First-principles data

When WFeRhPt (No. 119) is calculated with r²SCAN, the atomic volume is 14.1 Å³ per atom.

When Cs₃PbCo₂F₉ (No. 164) is calculated with r²SCAN+U, the atomic volume is 17.2 Å³ per atom.

When BaLa₂Zn₃ (No. 123) is calculated with r²SCAN, the atomic volume is 28.6 Å³ per atom.

We ran r²SCAN on Mn₂Pt₅Zn (No. 55) and found that its atomic volume is 14.7 Å³ per atom.

When Li₃MnCr₂S₆ (No. 12) is calculated with r²SCAN, the atomic volume is 16.1 Å³ per atom.

When MnAu3Ga (Cmcm) is calculated with r²SCAN, the atomic volume is 16.7 Å³ per atom.

When InSn5Te6 (C2/m) is calculated with r²SCAN+rVV10, the atomic volume is 31.3 Å³ per atom.

We ran r²SCAN on Sr₃Au₄Sn₄ (No. 71) and found that its atomic volume is 26.8 Å³ per atom.

We ran r²SCAN+rVV10 on C₁₂H₁₆ClN₅O₂S (No. 2) and found that its atomic volume is 9.8 Å³ per atom.

When In₁₁S₁₆ (No. 115) is calculated with r²SCAN, the atomic volume is 24.0 Å³ per atom.

When Sc₇SnS₅ (No. 63) is calculated with r²SCAN, the atomic volume is 19.1 Å³ per atom.

We ran r²SCAN+rVV10 on KLa₂AgS₄ (No. 63) and found that its atomic volume is 26.6 Å³ per atom.

When MgZrInAl (No. 47) is calculated with r²SCAN, the atomic volume is 19.8 Å³ per atom.

When Ba₃CeAl₂O₈ (No. 164) is calculated with r²SCAN, the atomic volume is 16.2 Å³ per atom.

When Ba₆AuI₃Br₂ (No. 12) is calculated with r²SCAN+rVV10, the atomic volume is 39.5 Å³ per atom.

When SrGa2Te4 (I422) is calculated with r²SCAN+rVV10, the atomic volume is 32.5 Å³ per atom. In experiments on SrGa2Te4 (Cccm), the volume is 32.54 Å³/atom (diffraction).